DFT results

1. rhombohedral GaAl6As5Sb2 (R3m, No. 160), +0.8% biaxial strain parallel to (0001): DFT (PBEsol) strain energy per atom 1.321 meV per atom, mean biaxial stress (tension positive) 1.088 GPa
2. tetragonal ordered PbS0.5Se0.5 (P4/mmm, No. 123), uniaxial strain ∥ [001]: +2%: DFT (PBEsol) (remark: doubtful: the gap is so narrow that the bands may be crossed or inverted) calculated energy gap 0.1 eV; vs experimental value: unstrained PbS0.5Se0.5 (alloy, Fm-3m): band gap 0.33 eV (300 K)
3. cubic Au (Im-3m, No. 229): WC+SOC (remark: doubtful) density of states within about 0.2 eV of the Fermi energy 0.294 states/eV per atom
4. zinc-blende GaN, -2.4% biaxial strain parallel to (001): GFN1-xTB (tight binding) strain energy per atom 7.139 meV per atom, mean biaxial stress (tension positive) -3.752 GPa
5. CuAu-I Al0.5In0.5As: DFT (PBEsol) (remark: without LO-TO splitting) highest optical phonon frequency at Γ 345 cm⁻¹
6. ZrSn3Se8 (P-3m1), -0.75% biaxial strain in the (0001) plane: rVV10 length of lattice vector a 3.872 Å, unit-cell parameter c 24.62 Å, mass per unit volume 5.608 g/cc, mean distance to the closest neighbouring atom 2.758 Å, shortest Se–neighbor distance in the first coordination shell 2.735 Å, longest Se bond length in the first coordination shell 2.766 Å
7. monoclinic CuCrO2 (C2/m, No. 12): SevenNet-0 (machine-learned potential) volume per atom 12 A^3/atom; vs experimental value: CuCrO2 (R-3m): volume 10.91 Å³/atom (diffraction)
8. orthorhombic TaNbO5 (Amm2, No. 38): DFT (PBEsol) (remark: doubtful: the cells may differ in a second way, such as a distortion that only some of them made, so their differences needn't come from the stated change) mean distance to the closest neighbouring atom 1.925 Å
9. tetragonal ZnPbS2 (P4mm, No. 99), at 2 GPa: rev-vdW-DF2 volume per atom 22 A^3/atom
10. Ge5C3 (Cm), -1.5% biaxial strain in the (001) plane: DFT (PBEsol) volume per atom 14 A^3/atom
11. hexagonal Dy3NiGaS7 (P6_3, No. 173): DFT (PBE) length of lattice vector a 9.558 Å, unit-cell parameter c 6.173 Å; vs experimental value: a = 9.523, c = 6.078 Å (powder XRD)
12. trigonal ZrSnS3Te (P3m1, No. 156): DFT-LDA volume per atom 23 A^3/atom
13. perovskite RbMnF3: SevenNet-0 (machine-learned potential) B_0 52 GPa; vs experimental value: bulk modulus 67.5 GPa (perovskite, 300 K, adiabatic, ultrasonic pulse)
14. trigonal Ge2SbBiSe5 (P3m1, No. 156): rev-vdW-DF2 mass per unit volume 6.277 g/cc, mean distance to the closest neighbouring atom 2.831 Å, length of lattice vector a 4.057 Å, unit-cell parameter c 16.16 Å, average distance from the Se site to its first coordination shell 2.890 Å
15. ZrSi5N8 (I-4): optB86b-vdW calculated energy gap 3.4 eV
16. tetragonal Cu3FeSb2 (P4mm, No. 99): MACE-MPA-0 (machine-learned potential) (remark: without LO-TO splitting) highest optical phonon frequency at Γ 179 cm⁻¹